DFT results

| Crystal | Symmetry | System | Theory | Result | expt. |
|---|---|---|---|---|---|
| ordered Al₀.₅Ga₁.₅O₃ | Cm, #8 | +0.75% (001) biaxial strain | GFN1-xTB (tight binding) | atomic volume 11 Å^3/atom | - |
| wurtzite AlSb | - | - | GGA-PBE | elastic stiffness c33 104.5 GPa; elastic stiffness c44 22.95 GPa | - |
| ZnGeN₂ | P6̄m2, #187 | using the ZnSiN₂ cell parameters | PBEsol+D3+SOC | N(E) within ~0.2 eV of E_F 0.274 states/eV per atom; average Fermi velocity 4.444 10⁵ m/s | - |
| GeHfO4 | Cmmm | - | GGA-PBE | harmonic mean of the directional hole effective masses 1.718 m_0; G_H 110.2 GPa; Young's modulus (Voigt–Reuss–Hill average) 281.0 GPa; VRH Poisson's ratio 0.274; polycrystalline longitudinal sound velocity 6.767 km s⁻¹ | - |
| Be₅Zn | P6/mmm, #191 | - | GGA-PBE | formation energy from the elements 0.1 eV/atom | - |
| BiSb3Se2Te4 | Imm2 | - | MACE-MPA-0 (machine-learned potential) | formation energy from the elements 0.0 eV/atom | - |
| cubic perovskite PbSnO₃ | Pm3̄m, #221 | - | GGA-PBEsol | G_H 86.32 GPa; Young's modulus (Voigt–Reuss–Hill average) 220.1 GPa; elastic stiffness c11 293.4 GPa; elastic stiffness c12 97.47 GPa; elastic stiffness c44 79.32 GPa | - |
| LiInO2 | Pna21 | at 4 GPa | GGA-PBEsol | computed band-gap energy 1.6 eV | LiInO2 (I41/amd): optical gap = 4.0 eV (from a Tauc plot, at an unstated temperature, by diffuse reflectance, on a powder) |
| Mn₃Fe₃SnGe | P6̄m2, #187 | 10 GPa | CHGNet 0.3.0 (machine-learned potential) | atomic volume 12 Å^3/atom | - |
| Cu₂Ge | P6₃/mmc, #194 | 6 GPa | GGA-PBE | atomic volume 13 Å^3/atom | - |
| ScCo₄Si | P6̄m2, #187 | - | r²SCAN | N(E) within ~0.2 eV of E_F 0.655 states/eV per atom; spin polarisation in the vicinity of the Fermi level -36.59 %; largest local spin magnetic moment μ_spin 1.768 μ_B | - |
| NdOBr | Cmme, #67 | - | PBE0 | magnetic moment 0.0 μB per atom | - |
| IrO₂ | P4₂/mnm, #136 | -1.5% (001) biaxial strain | GGA-PBEsol | N(E) within ~0.2 eV of E_F 0.459 states/eV per atom; elastic strain energy 7.863 meV/atom; mean in-plane stress (negative in compression) -7.666 GPa | - |
| Sr₃Hf₂ZrO₉ | P4/mmm, #123 | - | r²SCAN | atomic volume 14 Å^3/atom | - |
| Tl3TaSe4 | I-43m | - | GW (G₀W₀@PBE) | computed band-gap energy 3.0 eV | - |
| cubic perovskite PbTiO₃ | - | - | PBE0 | computed lowest direct bandgap 3.423 eV | - |